According to r2SCAN+rVV10, Mn substituting for Al in gamma-TiAl in P4/mmm (1 in 16) has a substitutional energy of 1.15 eV.

Experiment gives Nb3SnS6 (P6322) a = 5.778, c = 14.394 Å (single crystal, single-crystal X-ray diffraction). According to DFT (r2SCAN), Nb3SnS6 in P6_322, no. 182 has a lattice parameter a of 5.831 Å and a c lattice constant of 14.46 Å.

According to WC, AlVNb2O8 in Cm, no. 8 (remark: doubtful: it includes the strain energy of another functional's geometry) has a formation enthalpy of -2.73 eV per atom.

Measurements on Mn3Si (Fm-3m) find a formation enthalpy of -25.6 kcal/mol (298 K). According to PET-OMat-S (machine-learned potential), trimanganese silicide in Pmmn, no. 59 has a formation enthalpy of -0.27 eV per atom.

At the DFT (PBEsol) level, aluminium vanadate in F-43m, no. 216 shows a calculated largest energy gap near the Fermi level of 3.406 eV and a calculated E_LUMO − E_HOMO of 3.406 eV.

At the DFT (r2SCAN) level, Mo_Ti (next to 12 Co, 2 Ta and 2 Ti) in Ti3TaCo8 in P-4m2, no. 115 (1 out of 6) (remark: doubtful) shows a density of states N(E) averaged over approximately E_F ± 0.4 eV of 1.067 states/eV per atom, an electron spin polarization in an energy window around E_F of -19.74 %, a net μ_spin per cell of 20.8 μ_B and a maximum local spin moment of 1.575 μ_B.

Measurements on Ni0.5Pt0.5 (alloy, Fm-3m) find an ordered moment of 0.28 μB (for Ni, magnetic diffuse neutron scattering). According to DFT-LDA, L10 NiPt has a density of states N(E) averaged over approximately E_F ± 0.4 eV of 1.748 states/eV per atom, an electron spin polarization in an energy window around E_F of -19.06 % and a maximum local spin moment of 0.462 μ_B.

At the SevenNet-0 (machine-learned potential) level, LiAg3ZrSe4 in P-43m, no. 215 shows a mean atomic volume of 27.2 Å³ per atom.

According to hybrid DFT (HSE06), Ti_V in VMo3 in Fm-3m, no. 225 (1 out of 8) has a density of states N(E) averaged over approximately E_F ± 0.4 eV of 0.425 states/eV per atom.

At the DFT (r2SCAN) level, MgIn2SiO6 in I4/m shows a formation enthalpy of -2.23 eV per atom.

At the DFT-LDA level, Cr4Ga in I4/m, no. 87 shows a calculated energy band gap of 0.00 eV.

According to DFT (PBEsol), ordered Mg2Hf0.25Zr0.75Pb in I4/mmm, no. 139 has a density of states N(E) averaged over approximately E_F ± 0.4 eV of 0.501 states/eV per atom, a G_Hill of 45.88 GPa, a modulus of elasticity (Hill average) of 112.4 GPa, a maximum phonon frequency at Γ (simulation cell) of 274.4 cm⁻¹, a ΔE_mix vs. P4/mmm Mg2HfPb and P4/mmm Mg2ZrPb of -0.228 meV per atom and a Poisson's ratio (Voigt–Reuss–Hill average) of 0.225.